Simulation summary

| Crystal | Space group | System | Theory | Remark | Result | experimental value |
|---|---|---|---|---|---|---|
| Au4In7Sn | #215 | Pb_In defect (site 1 of 3), site fraction 1/14 | PW91 | - | density of states N(E) averaged over approximately EF ± 0.4 eV 0.384 states/eV per atom | - |
| rock-salt zirconium carbide | #225 | (110) surface, 8.3 Å slab | optB86b-vdW | doubtful: it includes the strain energy of another functional's geometry | specific surface energy 3.60 J/m^2 | ZrC (Fm-3m): mean surface energy = 0.9 J/m² |
| α-molybdenum digermanide | - | - | PET-OMat-S (machine-learned potential) | - | average volume per atom 16.1 Å3/atom | volume = 15.65 Å³/atom (diffraction) |
| ordered Ca3Si0.5Ge0.5O | #44 | - | PBE+D3(BJ) | doubtful: it includes the strain energy of another functional's geometry | ΔE_mix vs. Imma Ca3GeO and Imma Ca3SiO 0.361 meV atom⁻¹ | - |